First-principles data

[r2SCAN+rVV10] ScF3 (P63/mmc), no spin: computed minimum direct band gap = 5.87 eV
[HSE06] Mg3FeH6 (Cmcm): computed minimum direct band gap = 2.60 eV
[r2SCANh] BC₂N (R3m, No. 160): computed minimum direct band gap = 7.13 eV, theoretical density = 3.51 g/cc, energy above the convex hull of competing phases = 269 meV atom⁻¹
[r2SCAN] B1 lutetium mononitride: computed minimum direct band gap = 0.89 eV [experimental value: smallest direct gap 1.6 eV (optical interband edge)]
[HSEsol] KLiAl₂Se₄ (I-4, No. 82): computed minimum direct band gap = 3.62 eV, theoretical density = 3.36 g/cc, energy above the convex hull of competing phases = 84 meV atom⁻¹
[r2SCAN] PtSnTe (Pca2₁, No. 29): computed minimum direct band gap = 0.25 eV
[HSEsol] Ba₃Si₂O₄Te₃ (R3m, No. 160): computed minimum direct band gap = 2.80 eV, theoretical density = 5.13 g/cc, energy above the convex hull of competing phases = 154 meV atom⁻¹
[HSE06] Li₂ClF (R-3m, No. 166): computed minimum direct band gap = 6.31 eV
[r2SCAN+U+rVV10] Mn₃O₄ (trimanganese tetraoxide) (I4₁/amd, No. 141): computed minimum direct band gap = 1.44 eV
[r2SCAN+rVV10] MgSiH₂F₈ (P-1, No. 2): computed minimum direct band gap = 8.79 eV
[r2SCAN] Lu₂FeS₄ (I4₁/amd, No. 141): computed minimum direct band gap = 0.61 eV
[r2SCAN+rVV10] Tl5ScO4 (P21/m): computed minimum direct band gap = 1.36 eV
[HSE06] Li₄SiO₄ (tetralithium orthosilicate) (P-43m, No. 215): computed minimum direct band gap = 7.97 eV
[HSE06] MoTe₂ (molybdenum ditelluride) (P-6m2, No. 187): computed minimum direct band gap = 1.48 eV [experimental value: MoTe2 (P63/mmc): smallest direct gap 1.03 eV (room-temperature photoluminescence)]
[HSE06] Hf(AsO₄)Cl (P4/nmm, No. 129): computed minimum direct band gap = 6.13 eV
[HSE06] Mn₂GeTe₃ (R-3m, No. 166): computed minimum direct band gap = 1.19 eV